{"compound": "L-SbOF", "space_group": "Pnma", "method": "HSE06+D3", "calculated band gap [eV]": 4.22}
{"compound": "AgGaTeSe", "space_group": "I212121", "method": "DD-r2SCANH with spin-orbit coupling", "calculated band gap [eV]": 1.29}
{"compound": "Ca₂GeO₄", "space_group": "I4₁/acd", "method": "DD-r2SCANH with spin-orbit coupling", "calculated band gap [eV]": 6.62}
{"compound": "LiNbO3-type ZnSnO₃", "space_group": "R3c", "method": "r2SCANh", "calculated band gap [eV]": 3.00, "measured": "band gap = 3.4 eV"}
{"compound": "ZnSb₄(NH₃)₆S₇", "space_group": "P-1", "method": "DD-RSH-CAM with spin-orbit coupling", "calculated band gap [eV]": 3.05}
{"compound": "holmium aluminum oxide HoAlO₃", "space_group": "Pnma", "method": "HSE06", "remark": "4f levels left out", "calculated band gap [eV]": 7.63}
{"compound": "cesium yttrium mercury sulfide CsYHgS₃", "space_group": "Cmcm", "method": "HSE06+D3", "calculated band gap [eV]": 3.12}
{"compound": "nickel tin fluoride NiSnF₄", "space_group": "C2/c", "method": "HSE06", "calculated band gap [eV]": 4.31}
{"compound": "Sc₃AsTe₂", "space_group": "C2/m", "method": "r2SCAN", "calculated band gap [eV]": 0.00}
{"compound": "Ge4SiS6", "space_group": "Cc", "method": "G0W0 with spin-orbit coupling", "calculated band gap [eV]": 2.42}
{"compound": "yttrium copper telluride Y₇Cu₃Te₁₂", "space_group": "P1", "method": "HSE06", "calculated band gap [eV]": 1.02}
{"compound": "tetragonal PbTiO₃", "space_group": "P4mm", "method": "r2SCAN", "calculated band gap [eV]": 2.15}
{"compound": "VRhP", "space_group": "Pnma", "method": "HSE06", "calculated band gap [eV]": 0.35}
{"compound": "BaZrTeO₆", "space_group": "P312", "method": "HSE06", "calculated band gap [eV]": 4.38}
{"compound": "Rb2V3O8", "space_group": "P4bm", "method": "HSE06", "calculated band gap [eV]": 2.91}
{"compound": "Pd-Ga compound Pd₅Ga₂", "space_group": "Pnma", "system": "nonmagnetic calculation", "method": "r2SCAN", "calculated band gap [eV]": 0.00}
{"compound": "cadmium beryllium sulfide CdBeS₂", "space_group": "I-42d", "method": "HSE06", "calculated band gap [eV]": 3.52}
{"compound": "tetragonal Sr₂CaWO₆", "method": "HSE06", "calculated band gap [eV]": 4.55, "measured": "Sr2CaWO6 (double perovskite, P21/c): band gap = 3.51 eV (powder, optical gap quoted from earlier work)"}
{"compound": "strontium niobium oxide Sr₂Nb₅O₉", "space_group": "P4/mmm", "method": "r2SCAN", "calculated band gap [eV]": 0.00}
{"compound": "lead magnesium oxide PbMgO₃", "space_group": "R3c", "method": "HSE06", "calculated band gap [eV]": 2.18}
{"compound": "Cd₄TeSe₃", "space_group": "I-42m", "system": "start: r²SCAN", "method": "GW (G₀W₀@r2SCAN)", "calculated band gap [eV]": 1.62}
{"compound": "AlGeSe", "space_group": "R-3m", "method": "HSE06", "calculated band gap [eV]": 1.41}
{"compound": "RaSr11V24O72", "space_group": "Pm", "method": "HSE06", "calculated band gap [eV]": 4.32}
{"compound": "gallium selenide Ga₂Se₅", "space_group": "Cc", "method": "HSE06", "calculated band gap [eV]": 2.14}